Calculated properties

MgMnSe2 (I-42d) was studied in r2SCAN+rVV10, where its atomic volume equals 25 Å³/atom.
RbBiF6 (R-3) was studied in DFT-r2SCAN, where its atomic volume equals 17 Å³/atom. Measurements on it find a volume of 16.93 Å³/atom (diffraction).
Within optB86b-vdW, Ag2NO3 (I-42m) is found to have an atomic volume of 15 Å³/atom.
TaOsIr (Pnma) was studied in DFT-PBE, where its atomic volume equals 16 Å³/atom.
Within r2SCAN+U+rVV10, W2NCl8 (P-1) is found to have an atomic volume of 24 Å³/atom.
I3Br (Pmm2) (spin polarization neglected) was studied in r2SCAN+rVV10, where its atomic volume equals 46 Å³/atom.
BaAlC3 (P6/mmm) was studied in r2SCAN+rVV10, where its atomic volume equals 17 Å³/atom.
PbLa3Se3 (C2) was studied in r2SCAN+rVV10, where its atomic volume equals 28 Å³/atom.
Within DFT-PBE, Sr2CoSbO6 (Fm-3m) (no spin) is found to have an atomic volume of 12 Å³/atom.
Within DFT-r2SCAN, Zr3Pt4Sb4 (P-43m) is found to have an atomic volume of 23 Å³/atom.
Ti4GaC3 MAX phase was studied in DFT-r2SCAN, where its atomic volume equals 12 Å³/atom.
TlFeCl4 (I41/a) was studied in r2SCAN+U+rVV10, where its atomic volume equals 28 Å³/atom.
Within DFT-r2SCAN, PdBi2 (I4/mmm) is found to have an atomic volume of 25 Å³/atom. Experimentally, it has a volume of 24.46 Å³/atom (diffraction).
CoNbO4 (P-421m) was studied in r2SCAN+U, where its atomic volume equals 10 Å³/atom. Measurements on CoNbO4 (C2/m) find a volume of 11.76 Å³/atom (diffraction).
Within DFT-r2SCAN, CsNdZnO3 (P63/mmc) is found to have an atomic volume of 19 Å³/atom.
Within r2SCAN+U, UN2 (Fm-3m) (no spin) is found to have an atomic volume of 12 Å³/atom. When UN2 (Fm-3m) is measured, the volume is 12.40 Å³/atom (diffraction).
Within r2SCAN+rVV10, Rb2HgO2 (I4/mmm) is found to have an atomic volume of 24 Å³/atom. Measurements on it find a volume of 24.20 Å³/atom (diffraction).
Within r2SCAN+U, SrMnO2 (R-3m) is found to have an atomic volume of 14 Å³/atom.
K2HgNiF6 (Fm-3m) was studied in DFT-r2SCAN, where its atomic volume equals 15 Å³/atom.
Within DFT-PBEsol, NaFeS2 (I-42d) is found to have an atomic volume of 22 Å³/atom. Experiment gives NaFeS2 (I222) a volume of 22.84 Å³/atom (diffraction).
Within r2SCAN+rVV10, 1T-TaS2 is found to have an atomic volume of 19 Å³/atom. Measurements on TaS2 (Fmm2) find a volume of 35.06 Å³/atom (diffraction).
Within r2SCAN+rVV10, c-Na3PS4 is found to have an atomic volume of 21 Å³/atom. In experiments on Na3PS4 (P-421c), the volume is 21.44 Å³/atom (300 K, diffraction).
Within DFT-r2SCAN, HgTa3S6 (P6322) (spin polarization neglected) is found to have an atomic volume of 26 Å³/atom.
CsFeO2 (I-42d) was studied in r2SCAN+U+rVV10, where its atomic volume equals 18 Å³/atom.
Cu4Mn5F18 (P1) was studied in DFT-r2SCAN, where its atomic volume equals 12 Å³/atom.
Within DFT-r2SCAN, ordered Rb0.5Na0.5CuSe2 (P4/m) is found to have an atomic volume of 25 Å³/atom.
ordered Sr0.5Ca0.5Ga1.5Al0.5 (P3m1) was studied in DFT-r2SCAN, where its atomic volume equals 23 Å³/atom.
Ti3W2B10 (R-3m) was studied in DFT-PBE, where its atomic volume equals 9 Å³/atom.
Cr3OsH2 (P-6m2) was studied in DFT-PBE, where its atomic volume equals 9 Å³/atom.
KGdGeS4 (P21) was studied in DFT-PBE, where its atomic volume equals 27 Å³/atom.
ordered Hf0.75Zr0.25Cl (Pm) was studied in r2SCAN+D4, where its atomic volume equals 22 Å³/atom.
Within r2SCAN+rVV10, monoclinic Na3YCl6 (P21/c) is found to have an atomic volume of 24 Å³/atom. In experiments on it, the volume is 25.23 Å³/atom (293 K, diffraction).